[PBEsol] InGaS3 (space group R3c), (11-20) surface, 12.7 Å film: computed smallest direct gap = 1.408 eV [experiment: bulk InGaS3 (P61): band gap 2.73 eV (imaging spectroscopic ellipsometry)]
[PBEsol] orthorhombic ordered Sc0.4In0.4Al0.2N (space group Imm2): electron effective mass = 0.37 m_e
[LDA] monoclinic Hf2ZrS3Se3 (space group Cm), sheet, 1 layer: electron affinity = 5.43 eV
[PBEsol] monoclinic Ge2SiN4 (010) (space group P2_1/m), 6.1 Å film: electron affinity = 4.82 eV
[PBEsol] orthorhombic ordered Sn0.2Ge0.8 (space group Imm2), Ge-site As (site 5 of 5), 12.5% As: lattice constant a = 4.359 Å, lattice constant b = 20.45 Å, lattice constant c = 5.708 Å, mean distance from the doped site to its 4 nearest neighbours = 2.489 Å, change in volume per atom = 1.375 %
[PBE+D3(BJ)] cubic AuLiGa (110) (space group F-43m), 10.6 Å film: work function = 3.48 eV
[rVV10] Ti3Sn (space group Cmcm), (001) surface, 9.4 Å film: work function = 4.49 eV
[LDA] trigonal ordered Mg0.5Zn0.5O (11-20) (space group P3m1), 9.9 Å film (remark: doubtful: it includes the strain energy of another functional's geometry): surface energy = 1.48 J/m2
[PET-OMat-S+D3(BJ) (machine-learned potential)] trigonal ordered W0.5Mo0.5S1.5Se0.5 (space group P3m1), neutral Li interstitial, 24-atom cell, from the pure elements: formation energy = -1.37 eV
[LDA] SnBiSbTe4 (space group R3m), sheet, 1 layer: cleavage energy = 0.30 J/m2
[PBEsol] ordered In0.5Ga0.5Se0.5Te0.5, sheet (remark: doubtful): ionization potential = 4.91 eV
[PBEsol] β-PtI2 (010) (space group P2_1/c), 8.5 Å film: surface energy = 0.38 J/m2
[r2SCAN] CoPt (space group R-3m), (11-20) surface, 5.3 Å film: work function = 4.85 eV
[MACE-MPA-0 (machine-learned potential)] orthorhombic Ni5AgIn6 (space group Pmmm): bulk modulus = 86 GPa
[PBEsol] monoclinic NbWS2Se2 (space group Cm), sheet, 4 layers: density of states within about 0.2 eV of the Fermi level = 0.523 states/eV per atom
[PBEsol] monoclinic SnSi2O6 (space group C2): volume = 14.1 Å³/atom
[PBE+D4] rock-salt InN (110) (space group Fm-3m), 6.6 Å film: density of states within about 0.2 eV of the Fermi level = 0.185 states/eV per atom
[LDA] FeB-type HfSi (100), 3.4 Å film: work function = 3.01 eV
[HSE06@PBE] cubic ordered AlAs0.25P0.75 (space group P-43m): computed band gap = 1.99 eV
[r2SCAN] orthorhombic ordered Si0.5Sn0.5 (space group Pmma): density of states within about 0.4 eV of the Fermi level = 0.065 states/eV per atom
[PBE] nickeline (NiAs) (space group P63/mmc): density of states within about 0.4 eV of the Fermi level = 0.611 states/eV per atom
[PBE0@PBE] monoclinic ordered W0.5Mo0.5Se0.5Te1.5 (space group Pm), sheet, 1 layer: computed band gap = 2.29 eV
[WC] hexagonal Cu3Sn (0001) (space group P6_3/mmc), 8.5 Å film: density of states within about 0.2 eV of the Fermi level = 0.283 states/eV per atom
[PBE] trigonal GaAlBAs3 (11-20) (space group P3m1), 9.6 Å film: computed band gap = 0.64 eV
[WC] Co2Al5 (space group C2/m) (remark: doubtful: it includes the strain energy of another functional's geometry): formation energy = -0.30 eV/atom [experiment: Co2Al5 (ε, P63/mmc): formation enthalpy -294 kJ/mol]
[PBE+D3(BJ)] InTe (space group R3m), sheet, 2 layers: ionization potential = 4.99 eV
[LDA] NbW3S8 (space group Pmm2), P substituting for S (site 3 of 4), 1 in 16 (remark: doubtful): density of states within about 0.4 eV of the Fermi level = 0.331 states/eV per atom
[LDA] ZrPCl (space group P3m1), neutral Zr interstitial, under +0.8% of biaxial strain in the (0001) plane, 27-atom cell (remark: doubtful): net spin moment of the cell = 0.000 μB
[HSE06@PBE] willemite-II Si3N4: computed band gap = 5.55 eV [experiment: Si3N4 (amorphous): band gap 5.0 eV (stoichiometric)]
[r2SCAN] Pd, neutral interstitial Pd, 27-atom cell: largest shift of a host atom = 0.371 Å
[PBE] tetragonal La2NiS4 (space group I4/mmm): bulk modulus = 64 GPa
[PBEsol] hexagonal PdCuP (space group P-62m), P-site S (9-fold site), 16.7% S: density of states within about 0.4 eV of the Fermi level = 0.412 states/eV per atom